Calculated properties

r²SCAN predicts that LaPd2Ga (space group R-3m) has a cell volume per atom of 21 Å3/atom.
MACE-MPA-0 (machine-learned potential) gives InAl3O6 (space group Cm) a cell volume per atom of 10 Å3/atom.
WC predicts that monoclinic Pd₂Au₃Sn₂ (space group C2/m, no. 12) has a cell volume per atom of 18 Å3/atom.
In the lab, CdTe (F-43m) shows a volume of 34.01 Å³/atom (diffraction). PET-OMat-S (machine-learned potential) gives orthorhombic cadmium telluride (space group Pmmn, no. 59) a cell volume per atom of 40 Å3/atom.
r²SCAN predicts that tetragonal MgRu₂Sn₂ (space group P4/mbm, no. 127) has a cell volume per atom of 18 Å3/atom.
PBEsol predicts that tetragonal Nb₂Cu (space group P4/nmm, no. 129) has a cell volume per atom of 16 Å3/atom.
MACE-MPA-0 (machine-learned potential) gives tetragonal Y₅SiSe₄ (space group I4/m, no. 87) a cell volume per atom of 24 Å3/atom.
PBEsol predicts that Ni3Cu4 (space group C2/m) has a cell volume per atom of 11 Å3/atom.
r²SCAN predicts that trigonal IrCu₃Al₆ (space group P3m1, no. 156) has a cell volume per atom of 15 Å3/atom.
PBEsol gives monoclinic Ir₅Pt₃Ni₂ (space group Cm, no. 8) a cell volume per atom of 14 Å3/atom.
PBEsol gives monoclinic Sc₂Pd₂Ge (space group C2/c, no. 15) a cell volume per atom of 17 Å3/atom.
When AgGaS2 (I-42d) is measured, the volume is 21.30 Å³/atom (diffraction). r²SCAN predicts that AgGaS2 (space group Pmn21) has a cell volume per atom of 22 Å3/atom.
EAM (force field) gives hexagonal Au₅Ag (space group P6̄2m, no. 189) a cell volume per atom of 17 Å3/atom.
PET-MAD-S 1.6 (machine-learned potential) gives cubic TiRu₂Si (space group Fm3̄m, no. 225) a cell volume per atom of 13 Å3/atom.
HSE12s predicts that orthorhombic LaCoRhPt₃ (space group Imma, no. 74) (remark: not the ground state) has a cell volume per atom of 18 Å3/atom.
r2SCAN+SOC gives tetragonal La₂BiTe (space group I4₁/amd, no. 141) a cell volume per atom of 36 Å3/atom.
r²SCAN gives tetragonal VMo₄Si₃ (space group I4/mcm, no. 140) a cell volume per atom of 14 Å3/atom.
Measurements on AlSb (F-43m) find a volume of 28.86 Å³/atom (diffraction). PET-OMAD-S+D3(BJ) (machine-learned potential) predicts that wurtzite aluminum antimonide (space group P6₃mc, no. 186) has a cell volume per atom of 28 Å3/atom.
PBEsol predicts that orthorhombic Cr₃Pt₂Au₃ (space group Cmmm, no. 65) (remark: not the ground state; doubtful: it relaxed to a cell whose proportions differ from the given one's by over 8%) has a cell volume per atom of 15 Å3/atom.
MACE-MPA-0 (machine-learned potential) gives rhombohedral CaY₃In₈ (space group R3m, no. 160) a cell volume per atom of 26 Å3/atom.
LDA predicts that trigonal Ca₃SeTe₂ (space group P3̄m1, no. 164) has a cell volume per atom of 28 Å3/atom.
PBEsol predicts that Sc2RuAl3 (space group P63/mmc) has a cell volume per atom of 17 Å3/atom.
r²SCAN gives orthorhombic Na₂CdBr₃Cl (space group Amm2, no. 38) a cell volume per atom of 28 Å3/atom.
r²SCAN predicts that PbSn2TeSe2 (space group I4/mmm) has a cell volume per atom of 30 Å3/atom.